First-principles data

| Crystal | Symmetry | Case | Method | Remark | Result | experimental value |
|---|---|---|---|---|---|---|
| CdHgSSe | Pmn21 | (100) surface, 8.5 Å film | HSE | - | surface energy 0.21 J/m2 | - |
| tin ditelluride | C2/m | Bi dopant on a Te site, 1/16 substitution | DFT-LDA | - | density of states within about 0.4 eV of the Fermi level 0.529 states/eV per atom | - |
| Mo$_4$NbW | Cmm2 | (010) face, slab thickness = 4.5 Å | r²SCAN | - | density of states within about 0.2 eV of the Fermi level 0.957 states/eV per atom | - |
| elemental silicon | P2$_1$/m | (010) face, d$_{slab}$ = 7.7 Å, hydrogen termination | r²SCAN | - | electron affinity 3.02 eV | - |
| Ag$_4$Al$_5$ | P$\bar{1}$ | - | r²SCAN | - | density of states within about 0.4 eV of the Fermi level 0.311 states/eV per atom | - |
| Mo$_2$P$_3$ | P$\bar{6}$m2 | Se dopant on a P site (6-fold site), 1/21 substitution | DFT-LDA | - | density of states within about 0.4 eV of the Fermi level 0.275 states/eV per atom | - |
| AsSr | P$\bar{6}$m2 | (11$\bar{2}$0) face, slab thickness = 9.6 Å | r²SCAN | - | ionization energy 2.35 eV | - |
| CoRhSi$_2$Sr$_2$ | P$\bar{4}$m2 | neutral Co on the Si site, 24 atoms/cell | GGA-PBEsol | - | density of states within about 0.4 eV of the Fermi level 0.718 states/eV per atom; spin polarisation near the Fermi level -16.54 %; largest spin moment on one atom 1.659 μB | - |
| Ag$_3$Cu$_4$ | R$\bar{3}$m | (11$\bar{2}$0) face, slab thickness = 4.1 Å | MACE-MPA-0 (machine-learned potential) | - | surface energy 1.04 J/m2 | - |
| Mo$_3$S$_2$Te$_6$Ti | Pm | Bi dopant on a Mo site (next to 2 S and 4 Te), 1/6 substitution | rVV10 | - | density of states within about 0.4 eV of the Fermi level 0.628 states/eV per atom | - |
| Ag$_4$Cu | P4/mmm | (110) face, slab thickness = 8.1 Å | HSE | doubtful | density of states within about 0.2 eV of the Fermi level 0.228 states/eV per atom | - |
| BeCs$_2$O$_2$ | C2/m | (010) face, slab thickness = 8.8 Å | HSEsol | - | electron affinity 0.91 eV | - |
| Na2CaP2O7 | P-1 | Ge substituting for P (site 2 of 2), 1 in 8 | GGA-PBEsol | - | net spin moment of the cell 1 μB; largest spin moment on one atom 0.248 μB | - |
| CaLa2CoO6 | R-3 | neutral F interstitial, 30-atom cell | r²SCAN | - | largest shift of a host atom 2.087 Å | - |
| InNTi$_2$ | R3m | - | HISS | - | density of states within about 0.2 eV of the Fermi level 0.399 states/eV per atom; mean Fermi velocity 4.097 10⁵ m/s | - |
| HgTl2SnI4 | C2/m | Mg substituting for Tl, 25% Mg | GGA-PBEsol | doubtful: the cells may differ in a second way, such as a distortion that only some of them made, so their differences needn't come from the stated change | net spin moment of the cell 0.981 μB; largest spin moment on one atom 0.275 μB | - |
| KZrTe2 | - | (11-20) film, about 8 Å thick (on the ordered crystal's own axes), with Cs for the outermost K | HSEsol | - | work function 3.00 eV | - |
| In$_3$Rh$_2$ | P$\bar{3}$m1 | (0001) face, slab thickness = 16.4 Å | DFT-LDA | doubtful: it includes the strain energy of another functional's geometry | surface energy 1.13 J/m2 | - |
| CoFe$_5$ | P$\bar{3}$m1 | (11$\bar{2}$0) face, slab thickness = 4.0 Å | HSE | - | calculated band gap 0.00 eV | - |
| ordered Sn$_{0.5}$Si$_2$Ge$_{1.5}$C | Imm2 | (100) face, slab thickness = 5.2 Å | r²SCAN | - | mean distance to the nearest neighbour 2.049 Å; distance between the film's outermost nuclei 4.566 Å; shortest distance between two atoms 1.793 Å | - |
| ilmenite-type ZnSiO3 | R-3 | - | HSE06+SOC | - | calculated widest gap near the Fermi level 5.931 eV; calculated gap between filled and empty levels 5.931 eV | - |
| Ag$_2$HgS$_2$Se$_2$Sn | P1 | - | GGA-PBEsol | - | volume 25.6 Å³/atom | - |
| MgSn$_9$Y$_2$ | P4/mmm | neutral O interstitial, 24 atoms/cell | r²SCAN | - | largest shift of a host atom 0.577 Å | - |
| Ge11Si | P-4m2 | - | HSE | - | calculated widest gap near the Fermi level 0.803 eV; calculated gap between filled and empty levels 0.803 eV | - |
| Mg$_2$S$_8$ScTi$_3$ | R$\bar{3}$m | neutral Sc on the Ti site, 28-atom host supercell, chemical potentials taken from the elemental phases | HSE | doubtful: it includes the strain energy of another functional's geometry | formation energy -1.81 eV | - |
| tantalum disulphide | R$\bar{3}$m | Rh dopant on a Ta site, 1/8 substitution | HSE06+D3(BJ) | - | density of states within about 0.4 eV of the Fermi level 0.291 states/eV per atom | - |
| CuMg$_3$Pt$_2$Y$_3$ | P31m | neutral vacancy on the Y sublattice, 27-atom host supercell, chemical potentials taken from the elemental phases | HSE | doubtful: it includes the strain energy of another functional's geometry | formation energy 2.81 eV | - |
| La2MoO6 | I41/acd | Ru substituting for Mo, 1 in 4 | DD-PBE0 | - | calculated widest gap near the Fermi level 2.954 eV; calculated gap between filled and empty levels 2.954 eV; net spin moment of the cell 2 μB; largest spin moment on one atom 1.157 μB | La2MoO6 (I41/acd): optical gap = 3.65 eV (at an unstated temperature, by reflection spectroscopy, on a powder) |
| Pt4Al3In3 | Cm | - | DFT-LDA | doubtful: it includes the strain energy of another functional's geometry | formation energy -0.74 eV/atom | - |
| Ca$_3$Sn | P6$_3$/m | - | PET-OMat-S (machine-learned potential) | - | lowest optical phonon at the zone centre (negative if imaginary) 52.32 cm⁻¹ | - |
| InGaF6 | R-3 | Cd substituting for In, 1 in 4 | r²SCAN | - | mean distance from the doped site to its 6 nearest neighbours 2.146 Å | - |
| Co$_2$Ge$_4$NbNi$_2$W$_3$ | Pm | - | rMS-RPBEl | - | density of states within about 0.4 eV of the Fermi level 0.619 states/eV per atom | - |